DFT results

compound, space group, system, functional, calculated band gap [eV], observed
dicesium sulfide, #136, -, r2SCAN+rVV10, 1.24, -
Cu2MgZrO4, #10, -, r2SCANh, 2.89, -
RhNbO4, I41md, start: r²SCAN, GW (G0W0 from r2SCAN), 1.97, -
iodine oxytrifluoride, #8, -, HSE06, 4.73, -
LaSbOSe2, #14, start: r²SCAN, GW (G0W0 from r2SCAN), 1.43, "LaSbOSe2 (P4/nmm): band gap = 1.0 eV (powder, diffuse reflectance)"
germanous chloride, #62, -, HSE06, 3.85, -
palladium(IV) fluoride, #148, -, HSE06, 1.06, -
NaCaAu2Sb2, #156, -, r2SCAN+rVV10, 0.00, -
Sc3SeI7, P3m1, -, DD-r2SCANH with spin-orbit coupling, 2.84, -
Rb2NaAu3Bi2, #11, -, HSE06, 1.00, -
NaFe2O4, #2, -, r2SCAN+U+rVV10, 0.73, -
CsNaCoI4, #82, -, HSE06, 3.67, -
thallium monofluoride, #225, -, HSE06, 2.86, -
mercuric bromoiodide, #36, -, HSE06, 2.96, "HgIBr (alloy, Cmc21): band gap = 2.7 eV (approximate absorption edge from UV-vis diffuse reflectance)"
RbHgI3, #2, -, HSE06, 3.25, -
sodium rhenate(VII), #141, -, r2SCAN, 4.53, -
TlRuF6, #148, -, r2SCAN+rVV10, 1.53, -
IrSi3As3, Cm, -, HSE06, 1.54, "band gap = 1.2 eV (powder, diffuse reflectance)"
RbKBr2, #166, -, DD-r2SCANH with spin-orbit coupling, 7.43, -
bismuth orthoborate, #5, -, HSE06, 4.53, -
TlInSe2, I-4m2, -, HSEsol, 1.47, TlInSe2 (I4/mcm): band gap = 1.2 eV (indirect)
Cs2SiP2, #72, -, HSE06, 2.03, -
strontium selenite, #11, -, HSE06, 5.11, -
Hg2MoSe2, #160, -, HSE06 with spin-orbit coupling, 0.26, -